compound	symmetry	system	functional	remark	result	experimental value
PdNi	P-3m1, trigonal	-	DFT (PBE)	without LO-TO splitting	highest phonon wavenumber at q = 0 (without LO–TO splitting) 258 cm-1	-
BiSn	Fm-3m	+1% uniaxial strain along [110]	DFT (PBE)	-	crystal density 8.407 g/cm3; average nearest-neighbor distance 3.186 Å; minimum first-shell coordination distance d_min of Sn 3.186 Å; d_max from Sn to its first coordination shell 3.188 Å; mean ε_trans -0.425 %	-
Sn7C	P-43m	-	PET-OMat-S (machine-learned potential)	without LO-TO splitting	highest phonon wavenumber at q = 0 (without LO–TO splitting) 405 cm-1	-
YInAlGaO6	R3, rhombohedral	-	r2SCAN meta-GGA	-	a 5.274 Å; unit-cell parameter c 13.28 Å; crystal density 6.175 g/cm3; average nearest-neighbor distance 1.965 Å; minimum first-shell coordination distance d_min of In 2.135 Å; d_max from In to its first coordination shell 2.283 Å	-
rock-salt vanadium carbide	Fm-3m, cubic	-	r2SCAN meta-GGA	-	DOS within ~0.2 eV of E_F 0.547 states/eV per atom; mean Fermi velocity ⟨v_F⟩ 4.818 10⁵ m/s	-
AlB3N2As2	P3m1, trigonal	-	rev-vdW-DF2	-	DOS within ~0.2 eV of E_F 0.212 states/eV per atom	-
tellurium	Pm-3m, cubic	-	r2SCAN+D3(BJ)	-	average volume per atom 31.5 Å³ per atom	Te (P3121): volume 33.99 Å³/atom (diffraction)
ordered In0.5Al0.5P0.5As0.5	Pmm2, orthorhombic	-	r2SCAN meta-GGA	-	lowest optical-branch frequency at the BZ center (negative for an imaginary mode) 85.41 cm-1	-
ordered GaP0.125As0.875	Cm, monoclinic	-	DFT (PBE)	-	average volume per atom 23.3 Å³ per atom	-
ordered TiSi0.5Ge0.5	Pmmm, orthorhombic	(001) plane strained biaxially by +3%, remaining dimensions unchanged	DFT (PBE)	-	calculated band gap 0.00 eV	-
W4S3Se5	P3m1	P3m1 order with 10% unlike pairs	PBE+D3(BJ)	-	average volume per atom 18.9 Å³ per atom	-
PbGe9	Cm	-	PET-OMAD-S (machine-learned potential)	-	bulk modulus B_0 57 GPa	-
MoS3	-	sheet, +1.5% uniaxial strain along a shortest lattice vector	DFT (PBE)	doubtful: the cells may differ in a second way, such as a distortion that only some of them made, so their differences needn't come from the stated change	electron effective mass 1.82 m₀	-
GaAl3N4	Cm	+1% biaxial strain in the (001) plane	DFT (PBEsol)	-	electron effective mass 0.27 m₀	-
Hf3BC2	I4/mmm, tetragonal	external pressure of 16 GPa	DFT (PBE)	-	DOS within ~0.2 eV of E_F 0.256 states/eV per atom	-
fcc Ir	Fm-3m	at 4.5 GPa	DFT (PBE)	-	a 3.857 Å; crystal density 22.25 g/cm3; average nearest-neighbor distance 2.728 Å; minimum first-shell coordination distance d_min of Ir 2.728 Å; d_max from Ir to its first coordination shell 2.728 Å; ΔV/V_0 -1.242 %	Ir (fcc, Fm-3m) at ambient pressure: a = 3.823 Å, density 22.65 g/cm³ (0 K)
molybdenum monocarbide	P63/mmc, hexagonal	-	DFT-LDA	-	average volume per atom 11.6 Å³ per atom	-
ordered SnS0.6Se1.4	Cm, monoclinic	-	PET-OMat-S+D3(BJ) (machine-learned potential)	-	lowest optical-branch frequency at the BZ center (negative for an imaginary mode) 35.70 cm-1	-
ordered ScTa0.5Nb0.5N2	P3m1, trigonal	external pressure of 10 GPa	r2SCAN meta-GGA	-	DOS within ~0.4 eV of E_F 0.101 states/eV per atom	-
YScGa4Al2N8	I-4m2, tetragonal	-	DFT (PBE)	-	electron effective mass 0.23 m₀	-
InI	Cmcm	+1.6% uniaxial strain along [010], other dimensions held	r2SCAN+D3(BJ)	-	electron effective mass 0.26 m₀	-
tungsten	-	-3% (001) biaxial strain	r2SCAN meta-GGA	-	DOS within ~0.2 eV of E_F 0.420 states/eV per atom; mean Fermi velocity ⟨v_F⟩ 8.914 10⁵ m/s; E(ε) − E(0) 57.57 meV per atom; half-trace of the in-plane stress tensor (compression negative) -20.83 GPa	-
WMoS3Se	P3m1	-1.2% biaxial strain in the (0001) plane	PBE+D3(BJ)	-	electron effective mass 0.49 m₀	-
InScAlN3	P21, monoclinic	-	r2SCAN meta-GGA	-	electron effective mass 0.45 m₀	-